| compound | symmetry | case | method | remark | result | expt. |
|---|---|---|---|---|---|---|
| ZnPbSeTe | R3m, No. 160 | - | PET-MAD-S 1.6 (machine-learned potential) | without LO-TO splitting | top zone-centre optical mode 186 cm^-1 | - |
| GeSiO4 | C2 | +1.5% uniaxial strain along [100] | DFT (PBE) | doubtful | direction-averaged hole mass mh (harmonic mean) 4.444 m_0 | - |
| trigonal tellurium | P3_121, No. 152 | +0.5% biaxial strain parallel to (0001) | DFT (PBE) | doubtful: the gap is so narrow that the bands may be inverted | direction-averaged hole mass mh (harmonic mean) 0.113 m_0 | unstrained Te (P3121): hole mass 0.19 m_e (density-of-states) |
| Ti2NiMgO6 | R3, No. 146 | +1% biaxial strain parallel to (0001) | HSE06 hybrid DFT | - | calculated band gap Eg 4.38 eV | - |
| WSTe | R3m, No. 160 | - | PBE+D3(BJ) | - | lattice parameter along the a axis 3.324 Å; lattice parameter c 19.13 Å; ρ_calc 9.344 g cm⁻³; mean nearest-neighbor separation 2.523 Å; shortest center-to-vertex distance in the Te coordination polyhedron 2.720 Å; maximum distance from Te to its first-shell neighbors 2.720 Å | - |
| Ga2Al3Sb2As3 | R3m | - | PET-MAD-S 1.6 (machine-learned potential) | - | E_f -0.40 eV/atom | - |
| Cd2STe | P3m1, No. 156 | +1% biaxial strain parallel to (0001) | PET-OMat-S (machine-learned potential) | - | E_strained − E_unstrained 1.344 meV atom⁻¹; avg. in-plane stress (+ = tension) 0.690 GPa | - |
| cubic gallium phosphide | - | -2% biaxial strain parallel to (110) | PET-OMAD-S (machine-learned potential) | - | volume per atom 19.6 Å³/atom | unstrained GaP (F-43m): volume 20.24 Å³/atom (diffraction) |